With DFT-LDA, we obtain for hexagonal CdSe (remark: without LO-TO splitting) an ω_max(Γ) of 195 cm-1.

With GGA-PBEsol, we obtain for zinc-blende AlP (+1% (001) biaxial strain) (remark: without LO-TO splitting) an ω_max(Γ) of 432 cm-1. Experiment gives unstrained AlP (zincblende, F-43m) a zone-centre TO phonon of 54.5 meV, or 440 cm⁻¹.

Calculations on PbGe (space group P-3m1) with GGA-PBE (remark: without LO-TO splitting) yield an ω_max(Γ) of 254 cm-1.

Calculations on rock-salt HfC (space group #225) (uniaxial [001] strain of +1%) with SevenNet-l3i5 (machine-learned potential) (remark: without LO-TO splitting) yield an ω_max(Γ) of 319 cm-1.

With GGA-PBEsol, we obtain for CaCd2P2 (space group #164) (P = 1.5 GPa) (remark: without LO-TO splitting) an ω_max(Γ) of 261 cm-1.

With PET-OMat-S (machine-learned potential), we obtain for SrSi2 (space group #213) (-4.5% (111) biaxial strain) (remark: without LO-TO splitting) an ω_max(Γ) of 446 cm-1.

Calculations on ilmenite-type ZnTiO3 (space group #148) with r²SCAN (remark: without LO-TO splitting) yield an ω_max(Γ) of 705 cm-1.

With Stillinger-Weber (force field), we obtain for ordered ZnTe0.25Se0.75 (space group #160) (remark: without LO-TO splitting) an ω_max(Γ) of 327 cm-1.

Calculations on TlCuO (space group Cmme) with GGA-PBE (remark: without LO-TO splitting) yield an ω_max(Γ) of 680 cm-1.

With r2SCAN+rVV10, we obtain for SnHfS4 (space group #164) (remark: without LO-TO splitting) an ω_max(Γ) of 361 cm-1.

Calculations on MgZn6O7 (space group #160) with rigid-ion Morse (force field) (remark: without LO-TO splitting) yield an ω_max(Γ) of 702 cm-1.

With GGA-PBE, we obtain for LiBr (space group #194) (-3% (10-10) biaxial strain) (remark: doubtful; without LO-TO splitting) an ω_max(Γ) of 408 cm-1. Experimentally, LiBr (Fm-3m) has a highest zone-centre phonon of 170 cm⁻¹ (film, far-infrared transmission).

Calculations on LuAg2RuO4 (space group C2/m) with SevenNet-0 (machine-learned potential) (remark: without LO-TO splitting) yield an ω_max(Γ) of 530 cm-1.

With PET-OMat-S (machine-learned potential), we obtain for RuNi2Cu (space group #187) (remark: without LO-TO splitting) an ω_max(Γ) of 277 cm-1.

Calculations on PbSb2O6 (space group R3) with GGA-PBE (remark: without LO-TO splitting) yield an ω_max(Γ) of 609 cm-1.

With MACE-MPA-0+D3(BJ) (machine-learned potential), we obtain for LuScAl2O6 (space group #146) (remark: without LO-TO splitting) an ω_max(Γ) of 737 cm-1.

With DFT-LDA, we obtain for Li6CaCl8 (space group Fm-3m) (remark: without LO-TO splitting) an ω_max(Γ) of 393 cm-1.

Calculations on NbRu (space group #123) (uniaxial [110] strain of +0.5%) with GGA-PBEsol (remark: without LO-TO splitting) yield an ω_max(Γ) of 159 cm-1.

With PET-OMAD-S (machine-learned potential), we obtain for CaF2-type CoSi2 (under biaxial strain of +1.5% in the (001) plane, other dimensions fixed) (remark: without LO-TO splitting) an ω_max(Γ) of 323 cm-1.

With GGA-PBE, we obtain for AlBNP (space group P3m1) (-2% biaxial strain in the (0001) plane) (remark: without LO-TO splitting) an ω_max(Γ) of 845 cm-1.

With PET-OMAD-S (machine-learned potential), we obtain for InBPSb (space group Pmm2) (remark: without LO-TO splitting) an ω_max(Γ) of 771 cm-1.

Calculations on BeZn2SSe2 (space group #156) with PET-OMat-S (machine-learned potential) (remark: without LO-TO splitting) yield an ω_max(Γ) of 520 cm-1.

With GGA-PBE, we obtain for WCo2Al (space group #123) (at the lattice parameters of NbCo2Al) (remark: without LO-TO splitting) an ω_max(Γ) of 321 cm-1.

With PET-OMat-S (machine-learned potential), we obtain for HfMn3Fe3Ge6 (space group #3) (remark: without LO-TO splitting) an ω_max(Γ) of 336 cm-1.

With PBE+D3(BJ), we obtain for Al4TeSe2S (space group P3m1) (+1.5% shear strain between [1-100] and [0001]) (remark: without LO-TO splitting) an ω_max(Γ) of 462 cm-1.

With GGA-PBE, we obtain for ordered InSe0.5S0.5 (space group #31) (remark: without LO-TO splitting) an ω_max(Γ) of 296 cm-1.

With GGA-PBE, we obtain for HfGeO4 (space group Cmmm) (on the lattice of TiGeO4) (remark: without LO-TO splitting) an ω_max(Γ) of 888 cm-1.

Calculations on ordered Zr0.5Hf0.5O2 (space group #123) (P = 5 GPa) with GGA-PBEsol (remark: without LO-TO splitting) yield an ω_max(Γ) of 700 cm-1.

With PET-OMat-S (machine-learned potential), we obtain for La2O2Se (space group #164) (under biaxial strain of -3% in the (0001) plane, other dimensions fixed) (remark: without LO-TO splitting) an ω_max(Γ) of 385 cm-1.

Calculations on Ga4TeSeS2 (space group P3m1) with PET-MAD-S 1.6+D3(BJ) (machine-learned potential) (remark: without LO-TO splitting) yield an ω_max(Γ) of 335 cm-1.

Calculations on MoSeTe (space group #160) (applied [1-100]–[0001] shear of +4.5%) with r2SCAN+D3(BJ)-ATM (remark: without LO-TO splitting) yield an ω_max(Γ) of 323 cm-1.

With MACE-MPA-0 (machine-learned potential), we obtain for ordered MnSe0.5Te0.5 (space group #115) (remark: not the ground state; without LO-TO splitting) an ω_max(Γ) of 189 cm-1.